Computed values

With PBE, we obtain for PtSi [F-43m] a N(E) within ~0.2 eV of EF of 0.412 states/eV per atom, a mean Fermi speed of 9.462 10⁵ m/s, a Voigt–Reuss–Hill shear modulus of 3.13 GPa, a Young's modulus (Voigt–Reuss–Hill average) of 9.31 GPa and an E − E(Pnma) of 262.2 meV atom⁻¹.
Calculations on Zr2TiMoS8 [P2/m] (+2% uniaxial strain along [100]) with rev-vdW-DF2 yield a N(E) within ~0.4 eV of EF of 0.412 states/eV per atom, a strain energy per atom of 3.199 meV atom⁻¹ and a uniaxial stress (tension positive) of 2.619 GPa.
With PBE, we obtain for Sc2In2AlN5 [I4mm] (+2.4% uniaxial strain along [001]) a strain energy per atom of 3.542 meV atom⁻¹ and a uniaxial stress (tension positive) of 3.939 GPa.
With revPBE, we obtain for a freestanding sheet of Zr₂SnPtTe₈ a N(E) within ~0.2 eV of EF of 0.345 states/eV per atom.
With PBE0, we obtain for ordered SrZr₀.₅Ti₀.₅O₃ [Amm2] a computed direct band gap of 5.593 eV.
With MACE-MPA-0 (machine-learned potential), we obtain for GaP [R3̄m] a mean atomic volume of 20.7 Å^3/atom. In the lab, GaP (F-43m) shows a volume of 20.24 Å³/atom (diffraction).
With PBEsol, we obtain for Ba₂InVO₆ [P4/mmm] a mean atomic volume of 13.4 Å^3/atom.
Calculations on WNi [P4/mmm] (-0.8% equibiaxial strain in (001)) with LDA yield a N(E) within ~0.2 eV of EF of 0.898 states/eV per atom, a mean Fermi speed of 4.370 10⁵ m/s, a strain energy per atom of 1.454 meV atom⁻¹ and a mean biaxial stress (tension positive) of -1.916 GPa.
Calculations on ordered CdSe₀.₅Te₀.₅ [R3m] with PBE (remark: doubtful: the gap is so narrow that the bands may be crossed or inverted) yield a computed electronic band gap of 0.13 eV.
With r2SCAN, we obtain for MnVNP [Cc] (-1.6% equibiaxial strain in (001)) a computed electronic band gap of 0.00 eV.
With PBE, we obtain for MgCl2 [P42/mnm] (+1% biaxial strain in the (001) plane) a mean atomic volume of 22.8 Å^3/atom. Experiment gives unstrained MgCl2 (P-3m1) a volume of 22.68 Å³/atom (diffraction).
With HSE06@PBE, we obtain for ordered K₀.₅Li₀.₅HTe [Pm] (ε_[001] = -0.8%, uniaxial) a computed electronic band gap of 3.10 eV.
With GFN1-xTB (tight binding), we obtain for ordered Si₀.₅Ge₀.₅ [P3m1] (under an applied pressure of 2 GPa) a min. optical phonon freq. at Γ (imag. as negative) of 53.16 cm-1.
Calculations on Rb₂Fe₃GeF₁₂ [C2/m] with PBE+U yield a mean atomic volume of 16.6 Å^3/atom.
Calculations on RbCsGeF6 [P3m1] with PBE yield a mean atomic volume of 18.9 Å^3/atom.
Calculations on quartz (SiO₂) [P3₂21] (ε_[0001] = -1%, uniaxial) with AM05 yield a mean atomic volume of 12.3 Å^3/atom. In experiments on unstrained SiO2 (P3221), the volume is 13.03 Å³/atom (diffraction).
With PET-OMat-S (machine-learned potential), we obtain for ordered Na₀.₅Li₀.₅BaSb [P6̄2m] a second-order elastic constant C44 of 22.47 GPa.
With Tersoff (force field), we obtain for Si₃C [R3m] (ε_[0001] = -1%, uniaxial) a strain energy per atom of 1.084 meV atom⁻¹ and a uniaxial stress (tension positive) of -2.391 GPa.
Calculations on face-centered cubic Pt with SevenNet-l3i5 (machine-learned potential) yield an incompressibility of 248 GPa. In experiments on Pt (Fm-3m), the bulk modulus is 280.1 GPa (single crystal, adiabatic).
With GFN1-xTB (tight binding), we obtain for InGaAlAs₃ [P3m1] (ε_[112̄0] = +0.75%, uniaxial) (remark: without LO-TO splitting) a highest-frequency Γ mode without LO–TO splitting of 325 cm-1.
With PBE, we obtain for Ga₅AlP₆ [Cm] an average electron effective mass of 0.19 m₀.
With GW (G0W0 from PBE), we obtain for B4 MgO (+1% equibiaxial strain in (112̄0)) a computed direct band gap of 5.645 eV. Measurements on unstrained MgO (Fm-3m) find a band gap of 7.8 eV (direct).
Calculations on Ge-I with PBEsol0 yield a computed electronic band gap of 1.39 eV.
With PET-OMAD-S (machine-learned potential), we obtain for YNb₃C₃ [P6̄m2] (+1.5% equibiaxial strain in (0001)) (remark: doubtful: it relaxed to a cell whose proportions differ from the given one's by over 8%) a strain energy per atom of 0.846 meV atom⁻¹ and a mean biaxial stress (tension positive) of 1.415 GPa.